{"formula": "low cristobalite (SiO2)", "lab value": "density 2.26 g/cm³ (cristobalite, X-ray density, phase in fly ash sintered at 1200 C, X-ray diffraction); SiO2 (P42/mnm): optical gap 8.75 eV (single crystal, 290 K, optical absorption threshold)", "xc": "HSE06", "calculated direct band gap [eV]": 7.40, "ρ [g/cc]": 2.20, "ΔE vs. competing phases [meV/atom]": -374}
{"formula": "Sr6CoAl2Ta3O18", "sg": "#71", "xc": "r2SCAN+rVV10", "K_0 [GPa]": 194}
{"formula": "Cs6Si43H6", "sg": "R32", "xc": "r2SCAN", "ρ [g/cc]": 2.92, "ΔE vs. competing phases [meV/atom]": 99, "cohesive energy [eV per atom]": 3.95}
{"formula": "scandium nitride (Sc4N3)", "sg": "#12", "xc": "r2SCAN", "ρ [g/cc]": 3.97, "cohesive energy [eV per atom]": 6.23, "DOS(E_F) [per eV per atom]": 0.27}
{"formula": "AgThNSe", "sg": "#129", "xc": "HSE06", "volume [Å^3/atom]": 19.9}
{"formula": "Ti-Nb compound TiNb2", "sg": "#11", "case": "(210) surface", "xc": "r2SCAN+rVV10", "γ_surf [J/m^2]": 2.63}
{"formula": "tungsten molybdenum selenide (W7MoSe16)", "sg": "#187", "xc": "r2SCAN+rVV10", "MFP below which phonons contribute 50% of κ_lat at 300 K (r²SCAN, BTE) [nm]": 180.9, "lattice contribution to the thermal conductivity at 300 K (directional average, single isotope per element, r2SCAN + BTE) [W/m-K]": 34.14, "four-phonon contribution to the total scattering rate of heat-carrying phonons at 300 K (BTE, r2SCAN) [%]": 1.7, "gain in phonon thermal conductivity at 300 K on removing isotope scattering (r2SCAN with a dispersion correction) [%]": 5.4}
{"formula": "K-Ru-Sn compound K4RuSn4", "sg": "#124", "xc": "r2SCAN", "net magnetization [μB/atom]": 0.00}
{"formula": "Ta5CuGe2", "sg": "I4/mcm", "xc": "r2SCAN", "ρ [g/cc]": 14.15, "ΔE vs. competing phases [meV/atom]": 80, "cohesive energy [eV per atom]": 6.67, "DOS(E_F) [per eV per atom]": 0.57}
{"formula": "c-BN", "lab value": "density 3.45 g/cm³ (zincblende, experimental, not X-ray), cohesive energy 6.76 eV per atom (with the zero-point energy taken out)", "xc": "r2SCAN", "ρ [g/cc]": 3.50, "ΔE vs. competing phases [meV/atom]": 59, "cohesive energy [eV per atom]": 6.81}
{"formula": "NF3", "sg": "P-3", "case": "(10-11) surface", "xc": "r2SCAN+rVV10", "γ_surf [J/m^2]": 0.06}
{"formula": "sodium scandium sulfide (NaSc3S4)", "sg": "#166", "xc": "r2SCAN+rVV10", "enthalpy of formation [eV per atom]": -2.10}